C4H7N3O3 (P21/c): theory against experiment

Volume: calculated: r²SCAN+rVV10 8.67 Å³/atom | experiment: 8.67 Å³/atom (293 K, diffraction)